Calculated properties

compound, space group, case, expt., theory, remark, result
tetragonal ordered In₀.₇₅Al₀.₂₅Sb, P4̄m2, -, -, B1WC, -, calculated smallest direct gap 0.788 eV
trigonal AlN₃Sc₂, P3̄m1, under biaxial strain of -0.5% in the (0001) plane, -, evGW0@PBEsol, -, calculated smallest direct gap 3.147 eV
B3 OZn, -, under biaxial strain of +1.6% in the (110) plane, "unstrained OZn (zinc blende, F-43m): band gap = 3.27 eV", r2SCAN meta-GGA, -, calculated smallest direct gap 1.043 eV
trigonal MgSe₂Te₂Zn₃, P3m1, under biaxial strain of -3.6% in the (0001) plane, -, evGW@r2SCAN, -, calculated smallest direct gap 2.179 eV
rhombohedral N₂O₂Pt, R3̄m, under biaxial strain of +3% in the (0001) plane, -, DFT-LDA, -, calculated smallest direct gap 1.927 eV
Cs3Ag3P2, R-3m, -, -, SCAN0, -, calculated smallest direct gap 2.974 eV
monoclinic ordered Hf₀.₅Zr₀.₅O₂, P2₁/m, constrained to the HfTiO₄ lattice, -, sX-LDA, -, calculated smallest direct gap 6.027 eV
hexagonal LuNaO₂, P6₃/mmc, under uniaxial strain of -2% in the [11̄00] direction, -, HSE06 hybrid DFT, -, calculated smallest direct gap 5.370 eV
hexagonal N₂SeZr₂, P6₃/mmc, under 12 GPa, -, DFT-LDA, -, calculated smallest direct gap 1.486 eV
hexagonal ordered In₁.₅Al₀.₅O₃, P6̄m2, "uniaxially strained by +1.6% along [112̄0], zero transverse strain", -, evGW0@r2SCAN, -, calculated smallest direct gap 3.166 eV
wurtzite HgS, P6₃mc, -, HgS (P3121): band gap = 2.1 eV (red form), HSE06 hybrid DFT, -, calculated smallest direct gap 0.524 eV
CuAlTe2, Pm, at 2 GPa, CuAlTe2 (I-42d) at ambient pressure: band gap = 2.06 eV, rev-vdW-DF2+U, doubtful, calculated smallest direct gap 0.706 eV
gamma-GaSe, -, under uniaxial strain of -0.8% in the [112̄0] direction, unstrained GaSe (R3m): band gap = 2.0 eV, rVV10, -, calculated smallest direct gap 0.370 eV
ZnHfO3, R-3, -, -, DD-RSH-CAM, -, calculated smallest direct gap 7.308 eV
trigonal ordered GaTe₀.₂₅S₀.₇₅, P3m1, under biaxial strain of -0.75% in the (0001) plane, -, ωB97X, -, calculated smallest direct gap 5.191 eV
K2NiF4-type Ca₂O₄Si, I4/mmm, shear strain of +3% between the [001] and [100] directions, -, B3PW91, -, calculated smallest direct gap 7.236 eV
orthorhombic Si₂Sn, Imm2, -, -, HSE06 hybrid DFT, -, calculated smallest direct gap 1.203 eV
monoclinic Al₂As₃In₂P, Cm, -, -, r2SCAN meta-GGA, -, calculated smallest direct gap 1.203 eV
HfSeH2, Pmn21, -2% uniaxial strain along [100], -, HSE06 hybrid DFT, -, "calculated smallest direct gap 0.891 eV; energy relative to the unstrained cell 3.620 meV/atom; uniaxial stress, positive in tension -4.872 GPa"
orthorhombic O₅Ta₂, Pmmn, under uniaxial strain of -1.5% in the [010] direction, "unstrained O5Ta2 (Amm2): band gap = 4.0 eV (powder, diffuse reflectance)", MN15, -, calculated smallest direct gap 6.263 eV
stannite Cu₂GeTe₄Zn, -, "uniaxially strained by -4.5% along [110], zero transverse strain", -, HSE06 hybrid DFT, -, "calculated smallest direct gap 0.484 eV; energy relative to the unstrained cell 17.05 meV/atom; uniaxial stress, positive in tension -4.676 GPa"
MgAl2GeN4, I-42m, -, -, DD-RSH-CAM, -, calculated smallest direct gap 5.362 eV
zinc-blende CdS, -, under uniaxial strain of +1.6% in the [111] direction, "unstrained CdS (sphalerite, F-43m): band gap = 2.42 eV (298 K)", HSE06 hybrid DFT, -, calculated smallest direct gap 1.752 eV
rhombohedral BeCd₃S₂Se₂, R3m, -, -, GW (G0W0 from r2SCAN), -, calculated smallest direct gap 1.947 eV
rhombohedral O₆SeTe, R3̄, "uniaxially strained by +2.4% along [0001], zero transverse strain", -, GW (G0W0 from HSE06), -, calculated smallest direct gap 2.979 eV
wurtzite AlN, -, -, "band gap = 6.2 eV (2H, direct)", TPSSh, -, calculated smallest direct gap 5.070 eV
trigonal PbTe₂Zn, P3m1, -, -, HISS+SOC, -, calculated smallest direct gap 0.557 eV
trigonal Cd₄SeTe₅Zn₂, P3m1, -, -, HSE06 hybrid DFT, -, calculated smallest direct gap 1.352 eV; hole mass (harmonic mean over directions) 0.263 m_e
orthorhombic CaCuSe₃Y, Cmcm, -, -, vdW-DF-cx, -, calculated smallest direct gap 1.343 eV
hexagonal AsNa₃Sb₂Sr₃, P6̄2m, -, -, vdW-DF2, -, calculated smallest direct gap 0.833 eV
monoclinic PtS₃SeSn, Cm, under uniaxial strain of +1% in the [001] direction, -, r2SCAN+D3(BJ), -, calculated smallest direct gap 1.319 eV
tetragonal AsF₅Na₂, I4mm, -, -, SCAN+rVV10, -, calculated smallest direct gap 5.912 eV